Computed values

compound; space group; theory; volume per atom [Å³/atom]; expt.
monoclinic actinium nickel arsenide Ac3NiAs6; No. 11; r2SCAN; 25.4; -
tetragonal cesium calcium hydride Cs2CaH4; No. 139; r2SCAN+rVV10; 22.7; -
hexagonal barium iron oxide BaFe2O4; No. 182; PBE; 16.2; BaFe2O4 (Cmc21): volume 15.40 Å³/atom (diffraction)
triclinic S2O7I6Cl4; No. 1; r2SCAN+D4; 27.6; -
monoclinic copper manganese oxide Cu4Mn7O16; No. 6; r2SCAN; 10.3; -
monoclinic sodium nickel oxide Na3Ni2O5; No. 12; r2SCAN; 10.0; -
orthorhombic cesium lithium vanadium oxide Cs2LiVO4; No. 36; PBE; 19.8; volume 19.02 Å³/atom (diffraction)
tetragonal Ca4SbPO; No. 129; r2SCAN+rVV10; 24.3; -
rhombohedral silver scandium sulfide AgScS2; No. 166; r2SCAN; 19.4; -
monoclinic NaSbTeSe; No. 6; HSE06+D3; 27.8; -
rhombohedral Cr6BeGeO12; No. 161; r2SCAN+U; 9.4; -
hexagonal Gd2O3; P-3m1; HSE06; 14.2; Gd2O3 (Ia-3): volume 15.70 Å³/atom (diffraction)
BiNbSe2Br5; F222; r2SCAN+D4; 41.2; -
orthorhombic RuRbIO6; No. 74; r2SCAN; 14.4; -
orthorhombic copper indium sulfide CuInS2; No. 33; PBE; 21.8; CuInS2 (I-42d): volume 21.04 Å³/atom (diffraction)
SnBrF; Pnma; r2SCAN+rVV10; 23.0; -
monoclinic barium cobalt scandium oxide Ba4Co2Sc2O11; No. 8; r2SCAN+U; 15.1; -
monoclinic lithium iron chromium oxide Li2FeCrO4; No. 13; PBE; 8.7; -
orthorhombic rubidium lead bromide RbPbBr3; No. 62; r2SCAN+rVV10; 36.7; -
Y3CuGeS7; P63; r2SCANh; 20.4; -
NbVS2; Pnnm; r2SCAN; 15.3; -
Th2AlSn; Fm-3m; r2SCAN; 27.9; -
orthorhombic Ag5SbS4Cl2; No. 38; r2SCAN+rVV10; 22.5; -
TlCuHfTe3; Cmcm; r2SCAN+rVV10; 27.7; -
Rb2AgBiBr6; Fm-3m; HSE06; 36.5; -
Co2PtO5; C2/c; r2SCAN+U; 10.5; -
orthorhombic barium cadmium phosphide Ba2CdP2; No. 72; PBE; 31.0; -
hexagonal SrRh3Cd2 intermetallic; No. 191; r2SCAN; 19.7; -
Mg(N3)2; I41/amd; r2SCAN; 55.6; -
orthorhombic VIBr; No. 74; r2SCAN+U; 30.3; -
cubic ScKRb2F6; -; r2SCAN+rVV10; 18.0; volume 18.34 Å³/atom (300 K, diffraction)
hexagonal lutetium nickel silicide Lu2Ni3Si; No. 194; PBE; 15.1; -